Simulation summary

compound	space group	case	experimental value	method	remark	result
B₂O₃-I	-	-3% uniaxial strain along [0001]	-	DFT (LDA)	doubtful	harmonic mean of the directional hole effective masses 3.640 m_0
3R-MoS₂	R3m	+1.5% shear strain between [1-100] and [0001]	unstrained MoS2 (2H, P63/mmc): hole mass 0.8 m_e (in the basal plane, 20 K, ARPES)	r2SCAN+D3(BJ)	-	harmonic mean of the directional hole effective masses 0.707 m_0; total energy per atom referenced to zero strain 0.235 meV atom⁻¹; shear stress τ 0.291 GPa
Ga₂Al₄P₅As	Cm	+3% biaxial strain in the (001) plane, other dimensions held	-	DFT (LDA)	-	harmonic mean of the directional hole effective masses 0.264 m_0
chalcostibite CuSbS₂	-	-	-	DFT-r2SCAN	-	harmonic mean of the directional hole effective masses 6.054 m_0
H₄MnO₂Cl₂	C2/m	-3% uniaxial strain along [001]	-	DFT-PBEsol	not the ground state	harmonic mean of the directional hole effective masses 1.805 m_0; largest atomic spin magnetic moment 4.450 Bohr magnetons; total energy per atom referenced to zero strain 1.446 meV atom⁻¹; uniaxial stress (tension positive) -1.044 GPa
H₅AsCl₂	Imm2	-	-	r2SCAN+D3(BJ)	doubtful	harmonic mean of the directional hole effective masses 2.262 m_0
Lu₂ScAlO₆	C2/m	-1.5% uniaxial strain along [010]	-	DFT-PBEsol	-	harmonic mean of the directional hole effective masses 1.156 m_0; total energy per atom referenced to zero strain 2.028 meV atom⁻¹; uniaxial stress (tension positive) -3.925 GPa
ScBr₃	P6₃/m	-	-	MS0	doubtful	harmonic mean of the directional hole effective masses 7.835 m_0
Pb₂SiO₄	Pnma	-	-	DFT-r2SCAN	-	harmonic mean of the directional hole effective masses 1.585 m_0
CuVF6	R-3	-	-	TM	doubtful	harmonic mean of the directional hole effective masses 1.175 m_0
BaAgAlF6	P312	at 3 GPa	-	DFT-PBEsol	doubtful	harmonic mean of the directional hole effective masses 7.211 m_0
Zn3STe2	P3m1	-0.5% uniaxial strain along [1-100]	-	AK13	-	harmonic mean of the directional hole effective masses 0.435 m_0
CsNa₂TaSe₃O	Cm	at 2 GPa	-	DFT-r2SCAN	-	harmonic mean of the directional hole effective masses 1.154 m_0
MgCd₅Se₆	C222	-	-	DFT-r2SCAN	-	harmonic mean of the directional hole effective masses 0.297 m_0
Ba2SrMoO6	Fm-3m	-	-	HSE12s	doubtful	harmonic mean of the directional hole effective masses 1.984 m_0
C18H8Se4	P21/c	-	-	rVV10	-	harmonic mean of the directional hole effective masses 1.090 m_0; GH 5.50 GPa; E_VRH 14.55 GPa; νH 0.323